First-principles data

[GGA-PBE] Ga5As4Sb (space group R3m): C44 = 33.06 GPa
[HSEsol] tetragonal BiSc₂O₄Br (101) surface (space group P4/mmm), t_film = 10.8 Å: conduction band minimum below the vacuum level = 2.54 eV
[SevenNet-0 (machine-learned potential)] orthorhombic Au₂O₃ (space group Fdd2): volume = 14.2 Å3/atom; vs measured: volume 12.95 Å³/atom (diffraction)
[GGA-PBEsol] cubic SnSi₃Ge₄ (space group P-43m): ΔH_mix relative to SiGe (F-43m) and SnGe (F-43m) = 35.95 meV atom⁻¹
[GGA-PBEsol] orthorhombic Hf₂SiGeO₈ (space group Fmm2): theoretical density = 3.293 g/cc, average distance from each atom to its closest neighbor = 1.750 Å, unit-cell parameter a = 5.722 Å, cell length b = 14.99 Å, length of lattice vector c = 13.78 Å, average distance d_avg from Si to the 4 nearest atoms = 1.629 Å
[PET-MAD-S 1.6 (machine-learned potential)] Nb3Sb (space group Pm-3n), Ge substituting for Sb, 1 in 8: energy of substitution = 0.14 eV
[RPBE] cubic AuSb₂ (space group Pa-3), neutral gold vacancy defect, 24-atom simulation cell: DOS within ~0.4 eV of EF = 0.470 states/eV per atom
[GGA-PBE] orthorhombic Ta₂AsP (010) surface (space group Imm2), t_film = 6.8 Å: average distance from each atom to its closest neighbor = 2.524 Å, z_max − z_min of the slab's atomic positions = 5.678 Å, shortest interatomic contact = 2.485 Å